Formula	Space group	System	measured	Theory	Computed lowest direct bandgap [eV]
ReSTe	F$\bar{4}$3m	-	-	HSE06@PBE	1.184
ordered Mg$_{0.25}$Zn$_{0.75}$S	P$\bar{4}$3m	biaxial ε$_{∥}$ = -1%, (111) plane	Mg0.25Zn0.75S (alloy, P63mc): band gap 3.95 eV (film, 300 K, optical transmission)	HSE06@PBE	3.389